We ran WC on hexagonal Li2SO (P63mc) and found that its volume is 12.2 Å³/atom.

When InPS4 (I-4) (+2% biaxial strain in the (001) plane, other dimensions held) is calculated with PBE0@PBE, the theoretical band gap is 4.12 eV. As measured, unstrained InPS4 (I-4) has a band gap of 3.44 eV.

When hexagonal ordered Hg0.5Cd0.5S (P63mc) is calculated with Stillinger-Weber (force field), the elastic constant C44 is 29.37 GPa, the Poisson's ratio (Hill average) is 0.286, the longitudinal speed of sound in a polycrystal is 4.149 km/s, the transverse speed of sound in a polycrystal is 2.272 km/s and the elastic Debye temperature is 258.0 K.

When delta-SnAu (P63/mmc) is calculated with PET-OMat-S (machine-learned potential), the volume is 23.9 Å³/atom. Experiment gives it a volume of 22.35 Å³/atom (diffraction).